Computed values

Q: What does DFT-HSE06 give for a (110) slab of Hf5Zn [P4/mmm, #123] (film thickness 6.7 Å) (remark: doubtful: it includes the strain energy of another functional's geometry)?
A: The surface energy is 1.79 J m⁻².

Experimentally, bulk LaTaN2O (alloy, Imma) has a band gap of 2.0 eV (optical measurement).
Task: estimate the TM result for the (010) surface of LaTaN2O [P21/m] (5.8 Å film).
Answer: theoretical minimum direct energy gap 2.335 eV

Q: What does vdW-DF-cx give for Hg substituting for Ag (site 1 of 3) in CsAg3F6 [P1] (1 in 9) (remark: doubtful: it includes the strain energy of another functional's geometry)?
A: The substitutional energy is -0.81 eV.

Task: estimate the DFT (LDA) result for a neutral K vacancy in KSO4 [P-1] (24-atom cell).
Answer: total magnetic moment per cell 1 Bohr magnetons and maximum spin magnetic moment on a single atom 0.276 Bohr magnetons

Task: estimate the r2SCAN+rVV10 result for a (110) slab of Mg4Pd5Au [P4/mmm, #123] (film thickness 4.5 Å).
Answer: surface energy 1.33 J m⁻²

Task: estimate the MACE-MPA-0 (machine-learned potential) result for the (100) surface of Y8FeGa2 [C2/m] (8.5 Å film).
Answer: surface energy 1.05 J m⁻²

Q: What does DFT-r2SCAN give for a neutral Cd monovacancy (VCd) (site 4 of 4) in Cd4SnS3Te2 [Cm, #8] (30 atoms/cell)?
A: The DOS within ~0.4 eV of E_F is 0.218 states/eV per atom.

Task: estimate the DFT-r2SCAN result for the (11-20) surface of RhCo2Al4 [R-3m] (10.2 Å film).
Answer: theoretical band gap 0.00 eV

Q: What does SOGGA give for MgZrSb [P4/nmm, #129]?
A: The elastic stiffness constant C33 is 168.2 GPa, the elastic stiffness constant C44 is 31.78 GPa, the Hill-averaged Poisson ratio is 0.281, the polycrystalline longitudinal sound velocity is 4.728 km/s, the isotropic aggregate V_S is 2.610 km/s and the Debye temperature Θ_D from the average sound velocity is 306.5 K.

Q: What does HSE06+D3 give for an atomically thin sheet of TiSn3S8 [P2/m, #10] (2 layers thick)?
A: The average distance from each atom to its closest neighbor is 2.502 Å, the separation of the outermost nuclei along the surface normal is 9.056 Å and the avg. interlayer spacing is 6.088 Å.

Task: estimate the MACE-MPA-0 (machine-learned potential) result for Al substituting for Pt in NbSnPtS6 [P3m1] (1 in 4) (remark: doubtful: it includes the strain energy of another functional's geometry).
Answer: substitutional energy -0.87 eV

Q: What does DFT-HSE06 give for the (10-10) surface of Mn6Ge2P [P-62m] (5.5 Å film)?
A: The theoretical band gap is 0.00 eV.

Q: What does OFR2 give for BaGe2 [P6/mmm] (remark: doubtful)?
A: The DOS within ~0.4 eV of E_F is 0.545 states/eV per atom.

Q: What does rVV10 give for an atomically thin sheet of Ge3As2P [C2/m, #12] (1 monolayer)?
A: The CBM depth below vacuum is 4.09 eV.

Q: What does r2SCAN+SOC give for a substitutional Cu impurity at the Ir site (CuIr) in RuIrNi2Al4 [R-3m, #166] (sublattice concentration 1/4)?
A: The DOS within ~0.4 eV of E_F is 0.431 states/eV per atom.

Task: estimate the DFT-PBEsol result for a neutral Ir-on-Ni antisite (next to 1 Ir and 11 Ni) in IrNi8 [I4/mmm] (27-atom cell) (remark: doubtful).
Answer: total magnetic moment per cell 15.86 Bohr magnetons

Task: estimate the DFT-r2SCAN result for a (001) slab of LiCaSb [Pnma, #62] (film thickness 8.2 Å).
Answer: CBM depth below vacuum 1.75 eV

Task: estimate the DFT-r2SCAN result for a (110) slab of NaFeGe2O6 [C2/c, #15] (film thickness 13.1 Å) (remark: not the ground state).
Answer: VBM depth below vacuum 6.90 eV

Task: estimate the DFT (LDA) result for a (110) slab of PdNiZnIn [F-43m, #216] (film thickness 8.7 Å).
Answer: workfunction 4.73 eV

Q: What does optB88-vdW give for TaNb2O6 [P42/mnm, #136] (remark: doubtful: it includes the strain energy of another functional's geometry)?
A: The formation enthalpy is -2.92 eV per atom.

Q: What does DFT-PBEsol give for Mg2ScZn [P4mm]?
A: The DOS within ~0.2 eV of E_F is 0.800 states/eV per atom, the Fermi velocity averaged over the Fermi surface is 3.917 10⁵ m/s, the G_H is 31.40 GPa, the VRH Young's modulus is 78.12 GPa, the elastic stiffness constant C11 is 86.31 GPa and the elastic stiffness constant C12 is 25.93 GPa.

Q: What does PET-OMat-S+D3(BJ) (machine-learned potential) give for Zn4HgSeTe4 [P1, #1]?
A: The formation enthalpy is -0.36 eV per atom.

Q: What does DFT-PBEsol give for Mg5AuZn2 [Fmmm, #69]?
A: The DOS within ~0.4 eV of E_F is 0.318 states/eV per atom.

Task: estimate the HSEsol result for a substitutional Cr impurity at the vanadium site (Cr_V) (14-fold site) in V8W [I4/mmm, #139] (sublattice concentration 1/24).
Answer: DOS within ~0.4 eV of E_F 0.994 states/eV per atom

Task: estimate the DFT-HSE06 result for AlGaNb2O8 [Cm, #8].
Answer: mean nearest-neighbour (NN) distance of gallium for a coordination number of 6 1.975 Å and mean nearest-neighbour (NN) distance of aluminum for a coordination number of 6 1.926 Å

Q: What does DFT-HSE06 give for a (010) slab of ScTa2Ru [Immm, #71] (film thickness 9.0 Å)?
A: The workfunction is 4.49 eV.

Q: What does DFT-r2SCAN give for ScFeAl [Amm2, #38]?
A: The DOS within ~0.4 eV of E_F is 0.644 states/eV per atom, the DOS spin polarization near E_F is -30.66 % and the maximum spin magnetic moment on a single atom is 2.539 Bohr magnetons.

Q: What does DFT-r2SCAN give for a neutral Ga vacancy (site 1 of 6) in InGa6As7 [R3m] (42-atom cell)?
A: The average outward breathing displacement of the defect's nearest neighbours is -0.177 Å and the maximum atomic displacement in the host lattice is 0.202 Å.

Task: estimate the DFT-r2SCAN result for W substituting for Hf in Hf2ZrTiN4 [R-3m] (1 in 8).
Answer: DOS within ~0.4 eV of E_F 0.338 states/eV per atom

Task: estimate the MS-B86bl result for an atomically thin sheet of ZrSnTe4 [Cmc21, #36] (1 monolayer) (remark: doubtful: it includes the strain energy of another functional's geometry).
Answer: formation enthalpy -0.59 eV per atom

Task: estimate the DFT-HSE06 result for a neutral native vanadium interstitial in Ti6VMoC4 [R3m, #160] (24 atoms/cell).
Answer: DOS within ~0.4 eV of E_F 0.433 states/eV per atom

Q: What does SevenNet-0 (machine-learned potential) give for La3Rh2Ga3 [P-62m, #189]?
A: The elastic stiffness constant C44 is 13.00 GPa, the highest zone-center phonon frequency of the computed cell is 143.1 cm^-1, the Hill-averaged Poisson ratio is 0.445, the polycrystalline longitudinal sound velocity is 3.157 km/s, the isotropic aggregate V_S is 0.996 km/s and the Debye temperature Θ_D from the average sound velocity is 117.2 K.